Computed values

Crystal & Space group & Case & Functional & Remark & Result & observed \\
\hline
PtAgCu & P3m1, no. 156 & - & r2SCAN meta-GGA & - & density 13.81 g/cm³; mean nearest-neighbor separation 2.647 Å; unit-cell edge length a 2.761 Å; cell length c 6.675 Å; avg. NN distance at the Pt site (12 neighbors) 2.763 Å & - \\
B2NP & P-4m2, no. 115 & - & DFT (PBEsol) & - & E_form -0.4 eV atom⁻¹ & - \\
La2ZrScGe2 & Immm, no. 71 & at p = 4 GPa & r2SCAN meta-GGA & - & lowest optical phonon frequency at Γ (imaginary shown as negative) 71.17 cm^-1 & - \\
Na3GaI4 & I4/mmm, no. 139 & - & DFT (PBEsol) & - & E_form -1.2 eV atom⁻¹ & - \\
NiCuAl & Cmcm, no. 63 & (010)-plane biaxial strain: +2.4%, cell clamped out of plane & DFT (PBEsol) & - & lowest optical phonon frequency at Γ (imaginary shown as negative) 83.74 cm^-1 & - \\
LiNa2BiBr6 & R3, no. 146 & - & DFT (PBEsol) & - & elastic stiffness c13 5.02 GPa; elastic stiffness c33 15.62 GPa; elastic stiffness c44 4.55 GPa; Poisson's ratio from the Hill-averaged bulk and shear moduli 0.260; longitudinal wave speed cL in a polycrystal 2.218 km/s; polycrystalline transverse sound velocity 1.262 km/s & - \\
YMoPb & P4/nmm, no. 129 & same cell size and shape as YMoGe & r2SCAN meta-GGA & - & lowest optical phonon frequency at Γ (imaginary shown as negative) 64.25 cm^-1 & - \\
Ag2CdSiS4 & Pmn21 & - & DFT (PBEsol) & without LO-TO splitting & maximum zone-center phonon frequency (no LO-TO splitting) 513 cm^-1 & - \\
Li2Sc2Se3Te & C2, no. 5 & - & r2SCAN meta-GGA & - & avg. NN distance at the Sc site (4 neighbors) 2.623 Å & - \\
MgZn2In2O6 & R3m, no. 160 & (11-20) in-plane biaxial strain of -1% & DFT-LDA & - & calculated smallest direct gap 1.014 eV & - \\
Ta2NbGe2 & P4/mbm & - & r2SCAN meta-GGA & - & bulk modulus 198 GPa & - \\
SiC & P3m1, no. 156 & - & PBEsol+D3(BJ) & - & calculated bandgap energy 1.8 eV & SiC (α, P63mc): band gap 2.99 eV (300 K, indirect) \\
Ga3AlSb2As2 & Fmm2, no. 42 & - & r2SCAN meta-GGA & - & volume 26 Å³/atom & - \\
KRb2BiF6 & R3, no. 146 & - & r2SCAN meta-GGA & - & density 4.093 g/cm³; mean nearest-neighbor separation 2.402 Å; unit-cell edge length a 6.689 Å; cell length c 16.74 Å; average distance from Rb to its 6 nearest neighbors 2.805 Å; average distance from K to its 6 nearest neighbors 2.676 Å & - \\
MoCo3 & Pm-3m, no. 221 & - & r2SCAN meta-GGA & - & volume 11 Å³/atom & MoCo3 (P63/mmc): volume 11.69 Å³/atom (diffraction) \\
HgSe & P3_221, no. 154 & -0.75% axial strain in the [1-100] direction & SevenNet-l3i5 (machine-learned potential) & - & strain energy 0.054 meV atom⁻¹; uniaxial stress (tension positive) -0.079 GPa & - \\
CdSiN2 & I-42d, no. 122 & - & HSE06 hybrid DFT & - & calculated bandgap energy 2.9 eV & - \\
Ge3Sn6C & R3m, no. 160 & - & vdW-DF & doubtful: it includes the strain energy of another functional's geometry & E_form 0.4 eV atom⁻¹ & - \\
antiperovskite Mn3ZnN & Pm-3m & - & MS2 & - & E_form -0.2 eV atom⁻¹ & - \\
VCoGe & F-43m, no. 216 & - & r2SCAN meta-GGA & - & lowest optical phonon frequency at Γ (imaginary shown as negative) 256.6 cm^-1; average lattice thermal conductivity at 300 K 33.08 W/m·K; direction-averaged lattice contribution to the thermal conductivity at 300 K with every element isotopically pure 35.50 W/m·K & - \\
CdZn2SeTe2 & P2, no. 3 & uniaxial [010] strain of +2.4%, laterally clamped & PET-OMAD-S (machine-learned potential) & without LO-TO splitting & maximum zone-center phonon frequency (no LO-TO splitting) 191 cm^-1 & - \\
VRuCo2 & P4/mmm & - & BEEF-vdW & - & density of electronic states g(E) within roughly 0.2 eV on either side of the Fermi level 1.059 states/eV per atom; average band velocity magnitude at EF 3.118 10⁵ m/s; arithmetic mean of the Voigt and Reuss shear moduli 132.9 GPa; E_VRH 338.1 GPa; elastic stiffness c11 351.0 GPa; elastic stiffness c12 213.2 GPa & - \\
Mn3Ag3O4 & R-3m & - & DFT (PBEsol) & not the ground state & E_form -0.3 eV atom⁻¹ & - \\
KPtO6I & P312, no. 149 & (11-20) in-plane biaxial strain of -0.75% & DFT-LDA & - & volume 15 Å³/atom & - \\
MgInBr2Cl & P4/mmm & - & DFT-LDA & - & orientationally averaged effective hole mass (harmonic average) 0.463 m0; arithmetic mean of the Voigt and Reuss shear moduli 19.74 GPa; E_VRH 50.47 GPa; elastic stiffness c11 68.22 GPa; elastic stiffness c12 19.17 GPa & - \\
Cd3HgSeTe3 & R3m & - & r2SCAN0 & - & calculated bandgap energy 1.7 eV & - \\
beta-HgS & F-43m, no. 216 & - & HSE06 hybrid DFT & - & calculated bandgap energy 0.4 eV & HgS (F-43m): optical gap 0.54 eV (film, absorption edge from transmission and reflection) \\
MoCu2Au2 & P-3m1 & - & DFT (PBEsol) & - & volume 15 Å³/atom & - \\
NaAg2AlF6 & Fm-3m, no. 225 & - & HSE06 hybrid DFT & - & density 4.921 g/cm³; mean nearest-neighbor separation 2.051 Å; unit-cell edge length a 8.002 Å; avg. NN distance at the Na site (6 neighbors) 2.195 Å & - \\
Sc6CuAuIn4 & I4/mmm & -3% biaxial strain in the (001) plane & DFT (PBEsol) & without LO-TO splitting & maximum zone-center phonon frequency (no LO-TO splitting) 257 cm^-1 & - \\
wurtzite InN & P63mc & +3% uniaxial strain along [1-100] & MS2 & - & volume 16 Å³/atom & unstrained InN (P63mc): volume 15.39 Å³/atom (diffraction) \\
ZrW2S5Se & Cm, no. 8 & (001) in-plane biaxial strain of +1.5% & HSE06 hybrid DFT & - & calculated bandgap energy 0.0 eV & - \\